First-principles data

* K3 O4 Sb1 [P2/c, monoclinic]: PBE density 3.70 g/cm³, energy above competing phases 55 meV/atom, cohesive energy 3.73 eV/atom
* K2CoMnS4 [C2]: r²SCAN volume 24.5 Å³ per atom
* Hf2Si2SeS [P4/nmm]: r²SCAN energy of formation -1.17 eV per atom
* PbGeS3 [Cmce]: r²SCAN theoretical band gap 2.26 eV [expt.: PbGeS3 (monoclinic, P21/c): band gap = 2.57 eV]
* Ru1 Se2 [Pnnm, orthorhombic]: r²SCAN energy of formation -0.51 eV per atom [expt.: Ru1 Se2 (Pa-3): formation enthalpy = -162.1 kJ/mol (298.15 K, static decomposition pressures)]
* Pd2SeS3 [Cc]: optB86b-vdW density 5.23 g/cm³
* Co15 Lu2 Mg2 [R-3m, rhombohedral]: r²SCAN volume 12.9 Å³ per atom
* Cu3 Hf2 Zr2 [P6/mmm, hexagonal]: r²SCAN volume 17.4 Å³ per atom
* ZrOS [R-3m]: HSE06 theoretical band gap 3.25 eV
* C1 Ca1 O3 [P21/c, monoclinic]: r²SCAN shear modulus 30 GPa, Young's modulus 79 GPa [expt.: C1 Ca1 O3 (R-3c): Young's modulus = 88.3 GPa (polycrystal, compacted powder, extrapolated to zero porosity, four-point beam bending); C1 Ca1 O3 (calcite, R-3c): shear modulus = 32 GPa (isotropic polycrystal average)]
* RbAg3S2 [P-3m1]: HSE06 theoretical least direct gap 3.09 eV
* S4 Sn1 Tl4 [P-421c, tetragonal]: r²SCAN+rVV10 volume 30.1 Å³ per atom [expt.: S4 Sn1 Tl4 (P21/c): volume = 28.52 Å³/atom (293 K, diffraction)]
* Ba3Sn2O5(OH)4 [C2/m]: r²SCAN volume 12.1 Å³ per atom
* Pd1 Sb1 U1 [P63mc, hexagonal]: r²SCAN+rVV10 (remark: the magnetic order is undecided) net moment 0.00 μB per atom
* Be1 Cs2 Mn2 S4 [P42/nnm, tetragonal]: r²SCAN+rVV10 net moment 0.00 μB per atom
* Al1 Cl1 S1 [Pca21, orthorhombic]: a fit to the RPA's screening (on r²SCAN's bands) inverse range of the screening 1.24 Å⁻¹